DFT results

Formula  Space group  System  experiment  Functional  Remark  Result
kotulskite (PdTe)  P6₃/mmc, no. 194  ε_[0001] = -0.75%, uniaxial  -  hybrid DFT (HSE06)  doubtful  mean Fermi velocity 6.875 10⁵ m/s
Ag₂MgSiTe₄  I-42m, no. 121  -  -  DFT (PBEsol)  -  elastic Debye temperature 173.8 K
TiWTaC₃  P3m1, no. 156  -  -  WC  -  density of states within about 0.2 eV of the Fermi level 0.364 states/eV per atom
GaInS2  R-3m  -  -  MACE-MPA-0 (machine-learned potential)  without LO-TO splitting  highest zone-center phonon frequency 279 cm⁻¹
Sc2S3  P21/m  -  Sc2S3 (Fddd): band gap = 2.8 eV  DFT (r2SCAN)  -  calculated smallest direct gap 1.816 eV
Mg4TeSe3  Pm-3m  +1% biaxial strain in the (111) plane  -  HISS  without LO-TO splitting  highest zone-center phonon frequency 263 cm⁻¹
CaPd₂Au₄  I4/mmm, no. 139  -  -  hybrid DFT (HSE06)  doubtful: it includes the strain energy of another functional's geometry  formation energy -0.44 eV per atom
orthorhombic Sb2Se3  Pnma  +1% uniaxial strain along [001]  unstrained Sb2Se3 (orthorhombic Pbnm, Pnma): highest zone-centre phonon = 213.3 cm⁻¹ (single crystal, Raman spectroscopy)  MACE-MPA-0+D3(BJ) (machine-learned potential)  without LO-TO splitting  highest zone-center phonon frequency 203 cm⁻¹